{"compound": "HfPd₈", "space_group": "I4/mmm, no. 139", "method": "SevenNet-0 (machine-learned potential)", "volume [Å³/atom]": 16}
{"compound": "Ti2Pt2InSb", "space_group": "I-42d", "method": "r2SCAN meta-GGA", "volume [Å³/atom]": 20}
{"compound": "S", "space_group": "C2/m, no. 12", "system": "at a pressure of 6 GPa", "method": "vdW-DF2", "volume [Å³/atom]": 21, "measured": "S (Fddd) at ambient pressure: volume = 26.15 Å³/atom (293 K, diffraction)"}
{"compound": "Ti₄AlPbC₂", "space_group": "P-6m2, no. 187", "method": "rVV10", "volume [Å³/atom]": 15}
{"compound": "VNi2Te6", "space_group": "C2/m", "system": "at 1.5 GPa", "method": "rVV10", "volume [Å³/atom]": 25}
{"compound": "Cs₂HfClBr₅", "space_group": "I4mm, no. 107", "method": "PET-OMat-S (machine-learned potential)", "volume [Å³/atom]": 39}
{"compound": "In₇P₂As₂Sb₃", "space_group": "R3m, no. 160", "method": "DFT (PBEsol)", "volume [Å³/atom]": 30}
{"compound": "Ba₂Pb₄HfO₈", "space_group": "I4/mmm, no. 139", "system": "at a pressure of 9 GPa", "method": "SevenNet-l3i5 (machine-learned potential)", "volume [Å³/atom]": 18}
{"compound": "LaLuP₂", "space_group": "R-3m, no. 166", "system": "P2/m ordered phase, 50% dissimilar pairs", "method": "MACE-MPA-0 (machine-learned potential)", "volume [Å³/atom]": 24}
{"compound": "Cs₂NaScCl₆ double perovskite", "space_group": "Fm-3m, no. 225", "system": "+2% biaxial strain parallel to (001)", "method": "DFT-LDA", "volume [Å³/atom]": 27}
{"compound": "MgPb₃Se₂Te₂", "space_group": "Cmmm, no. 65", "method": "DFT (PBEsol)", "volume [Å³/atom]": 29}
{"compound": "Co₂Pt₅Ru₃Si₅", "space_group": "R3m, no. 160", "method": "PET-OMat-S (machine-learned potential)", "volume [Å³/atom]": 16}
{"compound": "Mg₇MnO₈", "space_group": "P4/mmm, no. 123", "method": "MACE-MPA-0+D3(BJ) (machine-learned potential)", "volume [Å³/atom]": 10}
{"compound": "InGa2S3", "space_group": "C2/m", "method": "rev-vdW-DF2", "volume [Å³/atom]": 23}
{"compound": "Y₄GeBiSe₂", "space_group": "Imma, no. 74", "method": "r2SCAN meta-GGA", "volume [Å³/atom]": 26}
{"compound": "SrCaFeN2", "space_group": "C2/m", "system": "-1.5% uniaxial strain along [100]", "method": "DFT (PBEsol)", "volume [Å³/atom]": 17}
{"compound": "ordered Na₀.₅K₂.₅P", "space_group": "P3m1, no. 156", "method": "PBEsol+D3(BJ)", "volume [Å³/atom]": 30}
{"compound": "Cd2Be2SeTe3", "space_group": "P3m1", "method": "SCAN+rVV10", "volume [Å³/atom]": 27}
{"compound": "Zr₅Cu₃", "space_group": "P4/mmm, no. 123", "method": "BEEF-vdW", "volume [Å³/atom]": 19}
{"compound": "Zn₂CuGaSe₄", "space_group": "Fmm2, no. 42", "method": "MACE-MPA-0 (machine-learned potential)", "volume [Å³/atom]": 23}
{"compound": "TiMo₂Cu", "space_group": "P4mm, no. 99", "method": "PET-OMat-S (machine-learned potential)", "volume [Å³/atom]": 15}
{"compound": "VS3", "space_group": "Cmcm", "method": "HSE06+D3(BJ)", "remark": "not the ground state; doubtful: a missing or small moment may come from starting with too little spin, or none", "volume [Å³/atom]": 16}
{"compound": "Ga₇NAs₆", "space_group": "R3m, no. 160", "method": "DFT (PBEsol)", "volume [Å³/atom]": 21}
{"compound": "Nb₇Ni₆", "space_group": "R-3m, no. 166", "system": "+2% axial strain in the [1-100] direction", "method": "PET-OMAD-S (machine-learned potential)", "volume [Å³/atom]": 14}